DFT results

| formula | symmetry | system | experiment | method | remark | result |
|---|---|---|---|---|---|---|
| BaYCuCoO5 | P4mm | - | - | DFT-PBEsol | doubtful | electronic DOS in a window of about ±0.2 eV centered on the Fermi energy 0.390 states/eV per atom; spin polarization around the Fermi energy -32.60 % |
| cubic caesium lead bromide | Pm3̄m, cubic | - | CsPbBr3 (Pnma): hole mass = 0.26 m_e (angle-resolved photoelectron spectroscopy) | DFT-PBEsol | - | directionally averaged hole effective mass (harmonic mean) 0.137 m0 |
| Ga₂SeS | P6̄m2, hexagonal | -1% equibiaxial strain in (0001) | - | HSE06@PBE | - | theoretical energy gap 2.00 eV |
| Cd₂ZnTe₃ | I4̄m2, tetragonal | at 3 GPa | - | HSE06@PBE | - | theoretical energy gap 1.85 eV |
| Cu₂AlGaO₄ | P312, trigonal | - | - | MACE-MPA-0 (machine-learned potential) | - | Voigt–Reuss–Hill shear modulus 62.78 GPa; modulus of elasticity (Hill average) 165.1 GPa; frequency of the highest optical mode at Γ in the computed cell 707.4 cm⁻¹; energy relative to the P3̄m1 ordering 0.641 meV atom⁻¹ |
| HfMoN₂ | P6̄m2, hexagonal | - | - | vdW-DF-cx | - | E_f -1.25 eV per atom |
| Cs2NaYCl6 | Fm-3m | - | - | HSE06@PBE | - | theoretical min. direct gap 6.655 eV |
| PtPdS₄ | - | nanosheet, strained -3% along both in-plane axes | - | PBE0@PBE | - | theoretical min. direct gap 2.694 eV |
| Ti4Co7Ge6 | Im-3m | - | - | DFT (LDA) | - | E_f -0.63 eV per atom |
| willemite-II trisilicon tetranitride | I4̄3d, cubic | - | - | SevenNet-0 (machine-learned potential) | - | lowest zone-centre optic mode frequency (negative when imaginary) 258.3 cm⁻¹ |
| GeSnSSe | P4/mmm, tetragonal | - | - | PET-MAD-S 1.6 (machine-learned potential) | - | C44 16.69 GPa; ν_VRH 0.273; longitudinal sound velocity v_l (polycrystalline) 4.190 km/s; shear sound speed (polycrystalline) 2.343 km/s; Debye temperature derived from elastic moduli 270.3 K |
| AlGa₃O₆ | Cm, monoclinic | - | - | GFN1-xTB (tight binding) | - | V/N 11.1 Å3/atom |
| Pt₃PdGeSi₃ | Pm, monoclinic | - | - | SevenNet-l3i5 (machine-learned potential) | - | E_f -0.61 eV per atom |
| Ge₃Si₃N₈ | P6̄, hexagonal | +1% [0001] uniaxial strain | - | DFT-PBEsol | - | elastic strain energy 1.488 meV atom⁻¹; uniaxial stress σ (positive in tension) 4.163 GPa |
| TiO2 | P42/nmc | - | TiO2 (anatase, I41/amd): smallest direct gap = 3.5 eV | WC | - | theoretical min. direct gap 2.414 eV |
| copper manganese arsenide (MnCuAs) | Pmm2, orthorhombic | - | - | DFT-PBEsol | - | theoretical energy gap 0.00 eV |
| rock-salt LiCl | Fm-3m | - | static permittivity = 11.3 (rock-salt) | DFT-PBEsol | - | ε_s 11.4 |
| Mg₂GeO₂Se₂ | Cm, monoclinic | -4.5% [010] uniaxial strain | - | DFT-PBEsol | - | a-axis length 10.90 Å; lattice constant b 8.795 Å; lattice parameter c 5.620 Å; ρ 3.838 g/cm3; average nearest-neighbor distance 1.998 Å; minimum distance from Mg to its nearest neighbors 1.885 Å |
| KCuWN₂ | P4̄m2, tetragonal | - | - | HSE03 | - | theoretical energy gap 0.00 eV |
| Hf2V2CN3 | C2/m | - | - | DFT-PBEsol | - | electronic DOS in a window of about ±0.2 eV centered on the Fermi energy 0.495 states/eV per atom |
| Mg2SnSiN4 | I-4 | - | - | DFT-PBEsol | without LO-TO splitting | highest optical phonon frequency at Γ 767 cm⁻¹ |
| PtGeO2 | P4mm | - | - | r2SCAN+rVV10 | doubtful | average electron effective mass 0.40 m0 |
| AgCuSn2 | P4mm | - | - | rev-vdW-DF2 | - | E_f 0.07 eV per atom |
| ThTe₂I₂ | - | nanosheet | - | BLYP | - | ionization potential 5.26 eV |